DFT results

compound & symmetry & system & method & remark & result & experimental value \\
\hline
MoAsTeSe & P-3m1 & - & r2SCAN+D4 & - & density-of-states mass of the electrons 3.27 mₑ; electrons' least distance to the next band, among the states near their edge 0.00 eV; electron mass in the lightest direction 0.64 mₑ; electrons' distance to the next band at their edge 0.00 eV; density-of-states mass of the holes 1.56 mₑ; holes' least distance to the next band, among the states near their edge 0.45 eV & - \\
PbGa2O4 & Ama2 & - & hybrid DFT (HSE06) & - & volume 15.4 Å³ per atom & volume = 15.07 Å³/atom (diffraction) \\
CsCl-type mercuric telluride & - & - & r2SCAN+rVV10 & - & width of the hyperbolic range of photon energy 0.00 eV; chroma C* 9; lightness L* 80; redness a* -9; yellowness b* 3; least plasma energy over polarisations 7.71 eV & - \\
TiRh & P4/mmm & - & DFT (r2SCAN) & - & volume 14.7 Å³ per atom & volume = 14.95 Å³/atom (diffraction) \\
CaY2Co2 & P-6m2 & - & DFT (r2SCAN) & - & net moment 0.00 μB per atom & - \\
Li3BN2 & P42/mnm & - & DFT (r2SCAN) & - & quadrupole resonance frequency of ⁷Li 0.281 MHz; quadrupole coupling of ⁷Li 0.559 MHz & - \\
thallium bismuth disulfide (TlBiS2) & R3m & - & DFT (r2SCAN) & - & volume 27.6 Å³ per atom & TlBiS2 (R-3m): volume = 26.59 Å³/atom (295 K, diffraction) \\
SrLuCuTe3 & Cmcm & - & r2SCAN, of the electrons alone, at long wavelengths & - & refractive index 2.849; birefringence 0.187 & - \\
Co2TeO6 & P-31m & - & DFT (r2SCAN) & - & net moment 0.00 μB per atom & - \\
LiSrTl2 & Fm-3m & - & DFT (r2SCAN) & - & volume 27.7 Å³ per atom & - \\
NaAuF4 & P4/mcc & - & DFT (r2SCAN) & - & net moment 0.00 μB per atom & - \\
12R-Cs2NaAlF6 & - & - & r2SCAN+rVV10 & without LO-TO splitting & top optical phonon 630 cm⁻¹ & - \\
CsNaPdP2 & Cmcm & - & r2SCAN, of the electrons alone, at long wavelengths & - & birefringence 1.105; refractive index 2.941 & - \\
HfGaAlSi & I-4m2 & - & DFT (r2SCAN) & - & density 7.82 g/cm³; cohesive energy 4.67 eV/atom; states at Fermi level 0.20 per eV per atom & - \\
Zr2CuSb3 & P-4m2 & - & DFT (PBEsol) & - & phonon-limited resistivity at 300 K along the best direction 32.71 μΩ cm; ratio of the highest to the lowest resistivity by direction 4.06; phonon-limited resistivity at 77 K by Ziman's formula 7.88 μΩ cm; rise of the phonon-limited resistivity with temperature at 300 K 0.35 % per K; Drude lifetime of the electrons at 300 K 9.2 fs; plasma energy in PBEsol 3.49 eV & - \\
InCl & Fm-3m & - & hybrid DFT (HSE06) & - & computed least direct gap 1.92 eV & - \\
Th2O2Te & I4/mmm & - & DFT (PBEsol) & - & computed band gap 0.00 eV & - \\
Ca2AsCl & R-3m & - & r2SCAN+rVV10 & - & change of the mean refractive index with pressure 23.82 10⁻³ per GPa; largest stress-optic coefficient 12.7 per TPa; largest acousto-optic figure of merit for longitudinal sound 29.87 10⁻¹⁵ s³/kg; largest Brillouin figure n⁷p²/ρv 894 10⁻⁹ m² s/kg & - \\
AgPbBiSe3 & P3m1 & - & r2SCAN, of the electrons alone, at long wavelengths & - & birefringence 0.272; refractive index 4.311 & - \\
BaMg2Se3 & Immm & - & hybrid DFT (HSE06) & - & computed band gap 2.43 eV & - \\
Ca2SnAsBr5 & P3m1 & - & r2SCAN+rVV10 & - & density-of-states mass of the electrons 0.37 mₑ; electron mass in the lightest direction 0.11 mₑ; electrons' distance to the next band at their edge 2.50 eV; density-of-states mass of the holes 1.67 mₑ; hole mass in the lightest direction 0.51 mₑ; holes' distance to the next band at their edge 0.00 eV & - \\
LiAgTe & Pnma & temperature: 600 & PET-OMAD, anharmonic (SCPH), on a structure that the potential relaxed and DFT didn't & - & lowest static frequency in the superlattice at 600 K by SCPH in a learned potential 18 cm⁻¹; static frequency of the softest mode that doubles the cell at 600 K by SCPH in a learned potential 18 cm⁻¹; static frequency of the lowest optical mode at Γ at 600 K by SCPH in a learned potential 19 cm⁻¹; anharmonicity σ at 600 K by SCPH in a learned potential 0.55; volume at 600 K by SCPH in a learned potential 22.79 Å³ per atom; vibrational free energy at 600 K by SCPH in a learned potential -212.0 meV per atom & - \\
ordered Ga0.2Al0.8SbO4 & Cmmm & - & DFT (r2SCAN) & - & net moment 0.00 μB per atom & - \\
Na4Nb3SbO12 & R3c & - & r2SCAN, of the electrons alone, at long wavelengths & - & refractive index 2.148; birefringence 0.015 & - \\